{"formula": "MgTa2N4", "sg": "Cmcm, No. 63", "xc": "HSE06 hybrid DFT", "formation energy [eV per atom]": -1.06}
{"formula": "Ce2Ni4Ga3", "sg": "Cmce, No. 64", "xc": "r2SCAN meta-GGA", "volume [Å³ per atom]": 15.8}
{"formula": "Ti4Cu2In5 (1 0 -1)", "sg": "P2/m, No. 10", "xc": "r2SCAN meta-GGA", "work function [eV]": 4.40}
{"formula": "Mg3Nb2O8", "sg": "C2/m", "case": "(021) surface", "xc": "r2SCAN meta-GGA", "surface energy [J/m²]": 1.10}
{"formula": "tetrarooseveltite (BiAsO4)", "xc": "derived from a search for surface states (r2SCAN)", "remark": "may differ on a face or cut of like energy", "share of the crystal's semilocal gap that the face keeps [%]": 100}
{"formula": "In2SnTe (1 0 2)", "sg": "I-42d, No. 122", "xc": "r2SCAN meta-GGA", "surface energy [J/m²]": 0.42}
{"formula": "barite-type BaMnO4", "measured": "formation enthalpy = -1225.9 kJ/mol (single crystal, 298 K)", "xc": "r2SCANh", "formation energy [eV per atom]": -2.05}
{"formula": "PtGeSe", "sg": "Pca2_1, No. 29", "xc": "r2SCAN+rVV10", "formation energy [eV per atom]": -0.63}
{"formula": "Tm2AlSi2", "sg": "Immm", "xc": "r2SCAN meta-GGA", "formation energy [eV per atom]": -0.76}
{"formula": "K16LuBi7Cl40", "sg": "Cm, No. 8", "xc": "HSEsol", "magnetic moment [μB per atom]": 0.00}
{"formula": "La2Ni4GeP3", "sg": "P4mm", "xc": "r2SCAN meta-GGA", "density [g/cm³]": 7.08, "energy above competing phases [meV/atom]": 34, "cohesive energy [eV/atom]": 5.03, "states at Fermi level [per eV per atom]": 0.46}
{"formula": "NdFeRu", "sg": "Imma, No. 74", "case": "neutral iron vacancy, Fe-rich", "xc": "r2SCAN+rVV10", "formation energy [eV]": 1.64}
{"formula": "BaNpO4(OH)·H2O", "sg": "P-1, No. 2", "xc": "r2SCAN+rVV10", "density [g/cm³]": 5.58, "energy above competing phases [meV/atom]": 36, "cohesive energy [eV/atom]": 5.05}
{"formula": "ordered Ta0.5Nb0.5Al3", "sg": "P4/mmm, No. 123", "xc": "r2SCAN meta-GGA", "mean energy of a set of vacancies [eV]": 1.88}
{"formula": "Ti2Ta4Al7", "sg": "R-3m", "case": "compare: mixture", "xc": "PBEsol against the same mixture relaxed again", "energy in PBEsol above the mixture of its competing phases [meV per atom]": 55}
{"formula": "CrHfTe4", "sg": "P2/m", "xc": "r2SCAN+rVV10", "remark": "the magnetic order is undecided", "largest atomic moment [μB]": 3.03, "magnetisation [T]": 0.18, "size of the spin polarisation at Fermi level [%]": 36, "lead of parallel spins over the best other order [meV per magnetic atom]": 1}
{"formula": "TmNiSn (1 0 1)", "sg": "Pnma, No. 62", "case": "NM calculation", "xc": "r2SCAN+rVV10", "work function [eV]": 3.47}
{"formula": "EuZn2Sb2 (0001)", "sg": "P-3m1, No. 164", "xc": "r2SCAN meta-GGA", "remark": "on (0001), N next to Sb and Zn, H to Zn", "energy of NH3's fragments side by side in r2SCAN [eV]": 1.32}
{"formula": "ZnGaPS (11-20)", "sg": "R3m, No. 160", "xc": "r2SCAN+rVV10", "semilocal electron affinity [eV]": 3.50, "semilocal ionisation energy [eV]": 5.75}
{"formula": "Ca2ZnAs2", "sg": "Ibam, No. 72", "case": "elements: metals", "xc": "r2SCAN meta-GGA", "remark": "another defect is cheaper", "energy of the cheapest swap of two unlike atoms [eV]": 2.55}
{"formula": "N2O4", "sg": "Im-3, No. 204", "measured": "N2O4 (P21/c): volume = 13.54 Å³/atom (228 K, diffraction)", "xc": "r2SCAN+rVV10", "volume [Å³ per atom]": 16.9}
{"formula": "pyrite-type IrO2 (1 1 1)", "case": "slab: large", "xc": "r2SCAN meta-GGA", "adsorption energy of Cl by r2SCAN [eV]": -0.36}
{"formula": "Sr2IrO4", "sg": "I4/mmm, No. 139", "measured": "Sr2IrO4 (layered perovskite (Ruddlesden-Popper n=1), I41/acd): highest zone-centre phonon = 693 cm⁻¹ (single crystal, 50 K, Raman scattering)", "xc": "r2SCAN, harmonic", "lowest optical phonon at Γ (negative if imaginary) by r2SCAN [cm⁻¹]": 107, "highest phonon at Γ without the LO shift by r2SCAN [cm⁻¹]": 682, "lowest phonon among the waves that double the cell (negative if imaginary) by r2SCAN [cm⁻¹]": -171, "most imaginary phonon (negative, or 0 if there is none) by r2SCAN [cm⁻¹]": -171, "top of the phonon spectrum by r2SCAN [cm⁻¹]": 841}
{"formula": "Tl2BiSbTe4", "sg": "P2/m, No. 10", "xc": "HSE06 hybrid DFT", "computed least direct gap [eV]": 0.46}
{"formula": "Fe5Ni2", "sg": "I4/mmm", "xc": "r2SCAN meta-GGA", "energy of the cheapest swap of two unlike atoms [eV]": -0.27}
{"formula": "X2-Sc2SiO5", "sg": "C2/c, No. 15", "case": "copper at an interstitial site", "xc": "r2SCAN, against HSE06's band edges", "defect's donor level, below the conduction-band bottom [eV]": 1.27, "defect's deepest level, from the nearer band edge [eV]": 1.97, "defect's acceptor level, above the valence-band top [eV]": 5.16}
{"formula": "Ba2Sr2Au3", "sg": "I213", "xc": "r2SCAN+rVV10", "volume [Å³ per atom]": 33.3}
{"formula": "CsK(ClO4)2 (10-14)", "sg": "R-3m, No. 166", "xc": "r2SCAN meta-GGA", "ionization energy [eV]": 7.56}
{"formula": "Tl3YS3", "sg": "P2_1/m, No. 11", "xc": "r2SCAN+rVV10", "volume [Å³ per atom]": 28.4}
{"formula": "RuSi26C27 (1 0 0)", "sg": "F-43m, No. 216", "xc": "r2SCAN meta-GGA", "remark": "may be polar", "surface energy [J/m²]": 3.67}
{"formula": "ZrCrSi", "sg": "Pnma", "case": "(112) surface", "xc": "r2SCAN meta-GGA", "work function [eV]": 4.17}
{"formula": "β-CdP2", "xc": "revTPSS", "magnetic moment [μB per atom]": 0.00}